Simulation summary

- γ-TiAl [P4/mmm], at 3 GPa: PBE (remark: without LO-TO splitting) highest zone-center phonon 317 cm⁻¹
- CdZnSSe [#156], -1.6% uniaxial strain along [0001]: PET-OMat-S (machine-learned potential) (remark: without LO-TO splitting) highest zone-center phonon 268 cm⁻¹
- Sn4CSi3 [Pmm2]: PET-OMat-S (machine-learned potential) (remark: without LO-TO splitting) highest zone-center phonon 441 cm⁻¹
- Sr2HfTiO6 [#87]: PBEsol (remark: without LO-TO splitting) highest zone-center phonon 822 cm⁻¹
- SnSSe, sheet, -1% biaxial strain in its plane: PBEsol (remark: without LO-TO splitting) highest zone-center phonon 332 cm⁻¹
- Pb2ZnS3 [#139]: MACE-MPA-0 (machine-learned potential) (remark: without LO-TO splitting) highest zone-center phonon 330 cm⁻¹
- AuCr2MnO4 [C2/m]: MACE-MPA-0 (machine-learned potential) (remark: without LO-TO splitting) highest zone-center phonon 536 cm⁻¹
- rock-salt SiC [#225]: PET-MAD-S 1.6 (machine-learned potential) (remark: without LO-TO splitting) highest zone-center phonon 408 cm⁻¹; vs expt.: SiC (3-layer polytype, F-43m): highest zone-centre phonon = 795 cm⁻¹ (Raman)
- GeSiC2 [#187], -0.75% biaxial strain in the (0001) plane: PBE+D3(BJ) (remark: without LO-TO splitting) highest zone-center phonon 949 cm⁻¹
- Pb2SnTiO6 [#25]: r²SCAN (remark: without LO-TO splitting) highest zone-center phonon 722 cm⁻¹
- Na2OsBr6 [Fm-3m]: PBEsol (remark: without LO-TO splitting) highest zone-center phonon 232 cm⁻¹
- rock-salt ScN [Fm-3m]: LDA+SOC (remark: without LO-TO splitting) highest zone-center phonon 316 cm⁻¹; vs expt.: ScN (Fm-3m): highest zone-centre phonon = 340.7 cm⁻¹ (film, spectroscopic ellipsometry)
- hexagonal diamond Sn, -3% biaxial strain in the (11-20) plane, other dimensions held: PET-OMat-S (machine-learned potential) (remark: without LO-TO splitting) highest zone-center phonon 196 cm⁻¹; vs expt.: unstrained Sn (beta-Sn, body-centred tetragonal, I41/amd): highest zone-centre phonon = 125.1 cm⁻¹ (300 K, Raman scattering)
- BAl2P2As [#44]: PBEsol (remark: without LO-TO splitting) highest zone-center phonon 687 cm⁻¹
- Ba3O2Se [#164]: PBEsol (remark: without LO-TO splitting) highest zone-center phonon 340 cm⁻¹
- cubic perovskite CsCaCl3 [Pm-3m], -1.5% biaxial strain in the (110) plane: LDA (remark: without LO-TO splitting) highest zone-center phonon 336 cm⁻¹
- InCu3O2 [#166], +3.6% biaxial strain in the (0001) plane: PW91 (remark: without LO-TO splitting) highest zone-center phonon 601 cm⁻¹
- CuZn3O4 [P3m1]: MACE-MPA-0 (machine-learned potential) (remark: without LO-TO splitting) highest zone-center phonon 491 cm⁻¹
- MgHgSe2 [#115]: PET-OMAD-S (machine-learned potential) (remark: without LO-TO splitting) highest zone-center phonon 276 cm⁻¹
- Sc4InAlN6 [#12], -2% uniaxial strain along [001]: r²SCAN (remark: without LO-TO splitting) highest zone-center phonon 711 cm⁻¹
- In2AsP [#115]: GFN1-xTB (tight binding) (remark: without LO-TO splitting) highest zone-center phonon 326 cm⁻¹
- KLaSn2O6 [P4/mmm]: PBE (remark: without LO-TO splitting) highest zone-center phonon 699 cm⁻¹
- hcp Ag [P63/mmc], -2% biaxial strain in the (0001) plane: EAM (force field) (remark: without LO-TO splitting) highest zone-center phonon 167 cm⁻¹
- SiO2 [#74], +1.6% biaxial strain in the (100) plane: PBE (remark: without LO-TO splitting) highest zone-center phonon 1171 cm⁻¹; vs expt.: unstrained SiO2 (P42/mnm): highest zone-centre phonon = 966.2 cm⁻¹ (Raman)